{"formula": "ordered GaP0.5Sb0.5", "sg": "P-4m2", "case": "P-4m2 chemical order, 50% hetero-pairs", "xc": "WC", "remark": "doubtful: the gap is so narrow that the bands may be crossed or inverted", "calculated electronic band gap [eV]": 0.12}
{"formula": "MgCu2SiO4", "sg": "P-3m1", "case": "at 2 GPa", "xc": "DFT (PBE)", "calculated electronic band gap [eV]": 0.00}
{"formula": "LaPt2GeSi", "sg": "Pmm2", "case": "+4.5% biaxial strain in the (100) plane, other dimensions held", "xc": "BLYP", "calculated electronic band gap [eV]": 0.00}
{"formula": "SnTiO4", "sg": "P-3m1", "case": "same cell size and shape as GeTiO4", "xc": "DFT (PBE)", "calculated electronic band gap [eV]": 3.71}
{"formula": "ordered InSbSe0.5Te2.5", "sg": "R3m", "xc": "r²SCAN+D3(BJ)", "remark": "doubtful: so small a gap may close between the k-points", "calculated electronic band gap [eV]": 0.02}
{"formula": "copper indium telluride (CuInTe2)", "sg": "C2/m", "case": "(100)-plane biaxial strain: -1%", "xc": "PBE+D4", "calculated electronic band gap [eV]": 0.00, "measured": "unstrained CuInTe2 (chalcopyrite, I-42d): band gap 0.96 eV (300 K)"}
{"formula": "zinc-blende HfC", "sg": "F-43m", "xc": "GW (G0W0@PBE)", "remark": "doubtful: the step to a band edge, which was taken from another method's bands, may not hold here", "calculated electronic band gap [eV]": 0.50}
{"formula": "ordered Ca0.5Sr0.5ZrO3", "sg": "Amm2", "xc": "HSE06@PBE", "calculated electronic band gap [eV]": 5.47}
{"formula": "ordered CdS0.75Se0.25", "sg": "P3m1", "case": "(0001)-plane biaxial strain: -1%", "xc": "B3LYP", "calculated electronic band gap [eV]": 1.86}
{"formula": "InAlCdO4", "sg": "R3m", "case": "same cell size and shape as InAlZnO4", "xc": "HSE06 hybrid DFT", "calculated electronic band gap [eV]": 3.06}
{"formula": "ordered Hf0.25Zr0.75O2", "sg": "Pmm2", "xc": "DFT (PBEsol)", "calculated electronic band gap [eV]": 3.35}
{"formula": "ordered Ge0.5Si0.5O2", "sg": "P21", "case": "(001)-plane biaxial strain: +1.5%", "xc": "HSE06@PBE", "calculated electronic band gap [eV]": 5.86}
{"formula": "ordered Mg0.5Cd0.5Al2O4", "sg": "F-43m", "xc": "DFT (PBEsol)", "calculated electronic band gap [eV]": 3.54}
{"formula": "GeHf5N8", "sg": "Pm", "xc": "DFT (PBEsol)", "calculated electronic band gap [eV]": 1.22}
{"formula": "TiSn3S7Se", "sg": "P3m1", "case": "-4.5% [11-20] uniaxial strain, lateral dimensions fixed", "xc": "HSE06 hybrid DFT", "calculated electronic band gap [eV]": 0.30}
{"formula": "Sc2V2PtCu", "sg": "P4/mmm", "case": "at 4 GPa", "xc": "DFT (PBEsol)", "calculated electronic band gap [eV]": 0.00}
{"formula": "Cs3BrI2", "sg": "C2/m", "case": "at 6 GPa", "xc": "TPSS", "calculated electronic band gap [eV]": 3.77}
{"formula": "lithium aluminum hexahydride (Li3AlH6)", "sg": "R-3", "case": "+3% [0001] uniaxial strain, lateral dimensions fixed", "xc": "HSE06@PBE", "calculated electronic band gap [eV]": 4.49}
{"formula": "beta-gallium(II) sulfide", "case": "(0001)-plane biaxial strain: +1.5%", "xc": "HSE06@PBE", "calculated electronic band gap [eV]": 2.14, "measured": "unstrained GaS (P63/mmc): band gap 2.5 eV"}
{"formula": "ordered Zr0.5Ti4.5Ge3", "sg": "Amm2", "xc": "r2SCAN meta-GGA", "calculated electronic band gap [eV]": 0.00}
{"formula": "HFeSe2", "sg": "Pnnm", "xc": "TPSS", "calculated electronic band gap [eV]": 0.00}
{"formula": "cubic perovskite GeTiO3", "xc": "GW (G0W0@PBE)", "remark": "doubtful: the step to a band edge, which was taken from another method's bands, may not hold here", "calculated electronic band gap [eV]": 3.06}
{"formula": "ordered Cd0.25Hg0.25Zn0.5S", "sg": "P3m1", "xc": "optB88-vdW+U", "calculated electronic band gap [eV]": 0.67}
{"formula": "Ag2CuSn", "sg": "Pmn21", "case": "(001)-plane biaxial strain: -1.5%", "xc": "r²SCAN+SOC", "calculated electronic band gap [eV]": 0.00}
{"formula": "ordered Sn0.1Ge0.9", "sg": "R3m", "xc": "SCAN", "calculated electronic band gap [eV]": 0.00, "measured": "Sn0.1Ge0.9 (alloy, Fd-3m): smallest direct gap 0.53 eV (film, 59 nm, 82 K, photovoltage spectroscopy)"}
{"formula": "lead(II) iodide (PbI2)", "case": "sheet", "xc": "PBE+D3(BJ)", "calculated electronic band gap [eV]": 2.61}
{"formula": "CdSiN2", "sg": "P3m1", "case": "at 10 GPa", "xc": "HSE06+D3(BJ)", "calculated electronic band gap [eV]": 0.69}
{"formula": "Ta6PtAl", "sg": "Pm-3", "xc": "DFT (PBEsol)", "calculated electronic band gap [eV]": 0.00}
{"formula": "Nb4TiCN4", "sg": "R3m", "case": "at 7.5 GPa", "xc": "r2SCAN meta-GGA", "calculated electronic band gap [eV]": 0.00}
{"formula": "Ge2BiGaS5", "sg": "P3m1", "xc": "HSE03", "calculated electronic band gap [eV]": 0.64}
{"formula": "PtPdSe3S", "sg": "P21", "case": "+3% [010] uniaxial strain, lateral dimensions fixed", "xc": "rev-vdW-DF2", "calculated electronic band gap [eV]": 0.26}
{"formula": "Cd3MgSn2O8", "sg": "Pm", "xc": "PBE0@PBE", "calculated electronic band gap [eV]": 3.15}